Relaxed structures from a DFT study of Sb on Te's site in Bi2Te3 (R-3m)

They can include metastable forms and reference structures, such as a clean host or a free molecule. Learned potentials proposed many of the starting structures, and made any amorphous part.

A periodic cell (Bi20SbTe29, charge -1), relaxed in HSE06:
50
Lattice="-10.9873 3.8061 0 -2.1975 6.3435 -10.4599 -2.1975 -8.8809 -10.4599" pbc="T T T"
Te -4.393 -2.529 -20.905
Bi -13.153 0.009 -18.869
Bi -8.768 -0.006 -18.863
Te -10.995 -1.303 -17.139
Te -6.609 -1.311 -17.106
Te -13.226 2.486 -17.093
Sb -4.379 -2.515 -14.437
Te -13.153 -2.498 -14.238
Te -8.768 -2.478 -14.242
Te -10.96 1.327 -14.239
Te -6.593 1.307 -14.236
Te -13.17 5.112 -14.223
Te -8.762 5.122 -14.203
Bi -6.517 -3.735 -12.612
Bi -4.419 -0.118 -12.641
Bi -13.256 0.072 -12.626
Bi -10.966 -3.776 -12.486
Bi -8.803 0.017 -12.492
Bi -10.996 3.828 -12.489
Bi -6.58 3.812 -12.49
Bi -13.189 7.614 -12.485
Te -4.384 -5.068 -10.459
Te -2.203 -1.268 -10.456
Te -8.778 -5.08 -10.436
Te -10.99 -1.282 -10.426
Te -6.607 -1.288 -10.446
Te -8.789 2.537 -10.447
Te -4.395 2.56 -10.409
Te -10.983 6.342 -10.444
Te -6.585 6.345 -10.446
Bi -2.214 -6.379 -8.384
Bi -8.826 -2.553 -8.439
Bi -4.411 -2.567 -8.407
Bi -11.005 1.236 -8.415
Bi -6.592 1.238 -8.411
Bi -2.203 1.249 -8.414
Bi -4.384 5.016 -8.41
Bi -8.785 5.057 -8.39
Te -6.612 -3.846 -6.686
Te -2.222 -3.847 -6.673
Te -8.811 -0.044 -6.692
Te -4.414 -0.049 -6.683
Te -11.005 3.756 -6.683
Te -6.611 3.754 -6.67
Te -2.195 3.765 -6.668
Te -2.172 -1.227 -3.751
Te -4.361 2.58 -3.785
Te -8.77 2.579 -3.749
Bi -6.57 1.307 -2.03
Bi -2.184 1.305 -2.038

A periodic cell (Bi20SbTe29, charge +1), relaxed in DD-RSH-CAM:
50
Lattice="-10.9873 3.8061 0 -2.1975 6.3435 -10.4599 -2.1975 -8.8809 -10.4599" pbc="T T T"
Bi -8.796 0.037 -18.926
Bi -13.113 0.072 -18.838
Te -10.966 -1.303 -17.139
Te -6.646 -1.238 -17.084
Te -13.177 2.529 -17.143
Te -8.839 2.465 -17.146
Sb -4.394 -2.753 -14.772
Te -13.133 -2.571 -14.329
Te -8.807 -2.496 -14.297
Te -10.959 1.315 -14.301
Te -6.575 1.325 -14.262
Te -13.173 5.133 -14.268
Bi -13.265 -0.06 -12.84
Bi -6.558 -3.825 -12.721
Bi -10.96 -3.792 -12.492
Bi -8.804 0.019 -12.525
Bi -10.982 3.848 -12.519
Bi -6.625 3.862 -12.545
Bi -13.148 7.664 -12.548
Bi -4.432 0.238 -12.43
Te -8.785 -5.079 -10.461
Te -4.375 -5.06 -10.49
Te -6.574 -1.264 -10.467
Te -8.792 2.524 -10.464
Te -4.402 2.495 -10.535
Te -11.013 6.311 -10.458
Te -6.558 6.291 -10.451
Te -2.218 6.318 -10.459
Te -2.188 -1.263 -10.39
Te -11.003 -1.247 -10.448
Bi -2.196 -6.325 -8.452
Bi -8.809 -2.506 -8.459
Bi -2.176 0.999 -8.507
Bi -4.447 -2.603 -8.375
Bi -10.958 1.192 -8.373
Bi -6.606 1.198 -8.41
Bi -8.792 5.056 -8.391
Bi -4.398 5.187 -8.229
Te -4.416 -0.087 -6.652
Te -11.014 3.726 -6.661
Te -6.617 3.752 -6.651
Te -2.225 -3.887 -6.65
Te -8.793 -0.071 -6.628
Te -2.199 4.098 -6.289
Te -6.589 -1.217 -3.834
Te -2.175 -1.21 -3.814
Te -4.408 2.518 -3.805
Te -8.741 2.601 -3.781
Bi -6.602 1.256 -2.05
Bi -2.197 1.26 -2.029

A periodic cell (Bi20SbTe29, net moment 1 μB), relaxed in DD-RSH-CAM:
50
Lattice="-10.9873 3.8061 0 -2.1975 6.3435 -10.4599 -2.1975 -8.8809 -10.4599" pbc="T T T"
Bi -8.778 0.016 -18.872
Bi -13.149 0.014 -18.85
Te -10.985 -1.306 -17.119
Te -6.611 -1.31 -17.093
Te -13.212 2.492 -17.089
Sb -4.38 -2.531 -14.503
Te -13.154 -2.508 -14.297
Te -8.778 -2.49 -14.289
Te -10.97 1.326 -14.288
Te -6.599 1.314 -14.295
Te -13.177 5.112 -14.276
Te -8.774 5.117 -14.257
Bi -4.445 -0.061 -12.674
Bi -13.259 0.024 -12.691
Bi -6.53 -3.746 -12.638
Bi -10.965 -3.799 -12.51
Bi -8.814 0.014 -12.524
Bi -11.004 3.831 -12.504
Bi -6.594 3.831 -12.516
Bi -13.192 7.618 -12.515
Te -8.778 -5.084 -10.457
Te -4.38 -5.072 -10.474
Te -10.998 -1.264 -10.453
Te -6.605 -1.278 -10.465
Te -8.787 2.536 -10.465
Te -10.987 6.336 -10.458
Te -6.58 6.325 -10.469
Te -2.199 6.337 -10.464
Te -2.209 -1.245 -10.439
Te -4.387 2.533 -10.448
Bi -8.818 -2.529 -8.452
Bi -2.211 -6.368 -8.393
Bi -4.411 -2.559 -8.406
Bi -10.991 1.23 -8.42
Bi -6.582 1.239 -8.414
Bi -2.19 1.211 -8.431
Bi -4.382 5.04 -8.382
Bi -8.786 5.053 -8.392
Te -6.619 -3.853 -6.679
Te -2.22 -3.857 -6.659
Te -4.41 -0.054 -6.654
Te -8.801 -0.048 -6.671
Te -11.007 3.751 -6.66
Te -6.61 3.753 -6.649
Te -2.203 3.819 -6.597
Te -2.174 -1.221 -3.809
Te -8.77 2.584 -3.793
Te -4.371 2.581 -3.822
Bi -6.58 1.289 -2.057
Bi -2.197 1.288 -2.06

A periodic cell (Bi20SbTe29, charge -1), relaxed in DD-RSH-CAM:
50
Lattice="-10.9873 3.8061 0 -2.1975 6.3435 -10.4599 -2.1975 -8.8809 -10.4599" pbc="T T T"
Te -4.393 -2.529 -20.905
Bi -13.154 0.011 -18.86
Bi -8.77 -0.005 -18.854
Te -10.999 -1.31 -17.11
Te -6.612 -1.318 -17.078
Te -13.231 2.478 -17.062
Te -8.812 2.493 -17.117
Sb -4.375 -2.508 -14.468
Te -13.151 -2.49 -14.266
Te -8.765 -2.473 -14.271
Te -10.956 1.334 -14.267
Te -6.589 1.314 -14.265
Te -13.167 5.12 -14.251
Te -8.759 5.127 -14.232
Bi -4.418 -0.119 -12.65
Bi -6.514 -3.735 -12.621
Bi -13.255 0.073 -12.634
Bi -10.966 -3.775 -12.494
Bi -8.801 0.016 -12.501
Bi -10.996 3.828 -12.497
Bi -6.578 3.812 -12.499
Bi -13.188 7.614 -12.493
Te -4.383 -5.07 -10.46
Te -2.203 -1.268 -10.456
Te -8.777 -5.08 -10.437
Te -10.99 -1.28 -10.426
Te -6.608 -1.288 -10.445
Te -8.788 2.537 -10.448
Te -4.394 2.558 -10.41
Te -10.983 6.344 -10.444
Te -6.586 6.344 -10.445
Bi -2.215 -6.379 -8.375
Bi -8.829 -2.553 -8.429
Bi -4.411 -2.568 -8.399
Bi -11.007 1.238 -8.405
Bi -6.594 1.24 -8.401
Bi -2.204 1.248 -8.406
Bi -4.384 5.016 -8.402
Bi -8.788 5.057 -8.381
Te -8.815 -0.051 -6.663
Te -4.418 -0.056 -6.655
Te -11.01 3.749 -6.652
Te -2.225 -3.856 -6.645
Te -6.614 3.749 -6.641
Te -2.197 3.756 -6.64
Te -2.168 -1.22 -3.782
Te -8.767 2.587 -3.777
Te -4.358 2.587 -3.813
Bi -6.568 1.305 -2.039
Bi -2.183 1.303 -2.047
